DFT results

Q: What does r²SCAN give for Zn4Cd2S2TeSe3 [Cm, No. 8]?
A: The formation energy is -0.78 eV/atom.

Q: What does PET-OMAD-S (machine-learned potential) give for wurtzite CuH?
A: The formation energy is 0.08 eV/atom.
Experimentally, it has a formation enthalpy of 5.1 kcal/mol (298 K).

Q: What does DFT-LDA give for Ga7Te10 [R32, No. 155] (remark: doubtful: it includes the strain energy of another functional's geometry)?
A: The formation energy is -0.24 eV/atom.
In the lab, it shows a formation enthalpy of -0.584 eV per atom (relying on a tabulated enthalpy of Ga₂Te₃, at 298 K, by the electromotive force method).

Task: estimate the PET-OMat-S+D3(BJ) (machine-learned potential) result for Hg2MgTe3 [Cc, No. 9].
Answer: formation energy -0.32 eV/atom

Task: estimate the r²SCAN result for Rb2TeO2F4 [I4/m, No. 87].
Answer: formation energy -2.24 eV/atom

Q: What does GGA-PBEsol give for Ag3Cu3La2Sr [P-62m, No. 189]?
A: The formation energy is -0.16 eV/atom.

Task: estimate the GGA-PBEsol result for ordered CsRbK0.5Na0.5As [P3m1, No. 156].
Answer: formation energy -0.31 eV/atom

Q: What does HSE give for Sr2GeAsSb [P-1, No. 2] (remark: doubtful: it includes the strain energy of another functional's geometry)?
A: The formation energy is -0.83 eV/atom.

Q: What does rVV10 give for W3GeSi5 [Fmm2] (remark: doubtful: it includes the strain energy of another functional's geometry)?
A: The formation energy is -0.09 eV/atom.

Task: estimate the AM05 result for Nb6WIr [Amm2] (remark: doubtful: it includes the strain energy of another functional's geometry).
Answer: formation energy -0.20 eV/atom

Q: What does GGA-PBEsol give for CaZrIr2Al [I-4m2]?
A: The formation energy is -0.68 eV/atom.

Q: What does r2SCAN+D3(BJ) give for Rh8Cu [I4/mmm]?
A: The formation energy is 0.06 eV/atom.

Task: estimate the DFT-LDA result for Zr2Hf2SiC2 [Cmcm, No. 63] (remark: doubtful: it includes the strain energy of another functional's geometry).
Answer: formation energy -0.86 eV/atom

Q: What does r²SCAN give for CoTiGeSi [Pmn2_1, No. 31]?
A: The formation energy is -0.35 eV/atom.

Q: What does DFT-LDA give for ordered Sc2Te1.75Se1.25 [P1, No. 1] (remark: doubtful: it includes the strain energy of another functional's geometry)?
A: The formation energy is -1.41 eV/atom.

Task: estimate the r²SCAN result for PtLa4SeTeS [Imma, No. 74].
Answer: formation energy -1.85 eV/atom